DFT results

Compound, Symmetry, Case, Theory, Remark, Result, measured
Cs3Ag3Bi2, P-6m2, -, r²SCAN, -, density ρ 5.678 g/cm³; mean nearest-neighbour (NN) spacing 3.286 Å; length of lattice vector a 5.814 Å; lattice constant c 11.39 Å; mean radius of the first coordination shell around the cesium site 3.818 Å, -
ordered Hf0.25Zr0.5Ti0.25N, #74, "Imma ordering, 46% unlike pairs", PBE, -, density ρ 8.442 g/cm³; mean nearest-neighbour (NN) spacing 2.230 Å; length of lattice vector a 6.365 Å; cell length b 6.380 Å; lattice constant c 9.007 Å, -
ordered Sr0.5Ca0.5Sb2O6, #162, -, PBEsol, -, density ρ 5.320 g/cm³; mean nearest-neighbour (NN) spacing 2.056 Å; length of lattice vector a 5.288 Å; lattice constant c 10.40 Å; average Sr-site bond length (6 nearest neighbors) 2.539 Å, -
CsLuS2, R-3m, -, PBE, -, density ρ 5.458 g/cm³; mean nearest-neighbour (NN) spacing 2.921 Å; length of lattice vector a 4.033 Å; lattice constant c 24.11 Å; average Cs-site bond length (6 nearest neighbors) 3.475 Å, "a = 3.98, c = 23.91 Å"
GeSb2Te4, I-4m2, -, PBE, -, density ρ 6.095 g/cm³; mean nearest-neighbour (NN) spacing 3.021 Å; length of lattice vector a 6.102 Å; lattice constant c 12.10 Å; mean radius of the first coordination shell around the tellurium site 3.046 Å, "GeSb2Te4 (stable, layered, R-3m): density 6.467 g/cm³ (calculated from lattice parameters)"
MnCoFe3Ni3, #115, -, PBE, not the ground state, density ρ 8.273 g/cm³; mean nearest-neighbour (NN) spacing 2.485 Å; length of lattice vector a 3.531 Å; lattice constant c 7.364 Å; average Fe-site bond length (12 nearest neighbors) 2.547 Å, -
BaAg5, P6/mmm, -, r²SCAN, -, density ρ 8.235 g/cm³; mean nearest-neighbour (NN) spacing 2.929 Å; length of lattice vector a 5.895 Å; lattice constant c 4.533 Å; mean radius of the first coordination shell around the silver site 2.872 Å, "a = 5.72, c = 4.645 Å (diffraction)"
L12 scandium trialuminide, -, -, PBEsol, -, density ρ 3.092 g/cm³; mean nearest-neighbour (NN) spacing 2.881 Å; length of lattice vector a 4.074 Å; average Al-site bond length (12 nearest neighbors) 2.881 Å, "density 3.032 g/cm³ (X-ray density), a = 4.1 Å (Cu3Au type)"
FeCoNi6, #166, -, PBEsol, -, density ρ 9.132 g/cm³; mean nearest-neighbour (NN) spacing 2.392 Å; length of lattice vector a 3.916 Å; lattice constant c 19.18 Å; average Fe-site bond length (8 nearest neighbors) 2.397 Å, -
FeSi-type cobalt monosilicide, -, +2% [001] uniaxial strain, PBE, -, density ρ 6.593 g/cm³; mean nearest-neighbour (NN) spacing 2.320 Å; shortest Co–neighbor distance in the first coordination shell 2.320 Å; longest Co bond length in the first coordination shell 2.753 Å; average lateral strain -0.547 %, "unstrained CoSi (B20, P213): density 6.5 g/cm³"
cubic zinc telluride, -, -, PBEsol, -, density ρ 5.745 g/cm³; mean nearest-neighbour (NN) spacing 2.626 Å; length of lattice vector a 6.065 Å; average Zn-site bond length (4 nearest neighbors) 2.626 Å, "density 5.51 g/cm³ (cubic, 298 K), a = 6.103 Å (cubic)"
gadolinium orthoniobate (GdNbO4), #141, -, PBEsol, -, density ρ 5.875 g/cm³; mean nearest-neighbour (NN) spacing 1.920 Å; length of lattice vector a 7.310 Å; lattice constant c 6.647 Å; average Gd-site bond length (8 nearest neighbors) 2.421 Å, -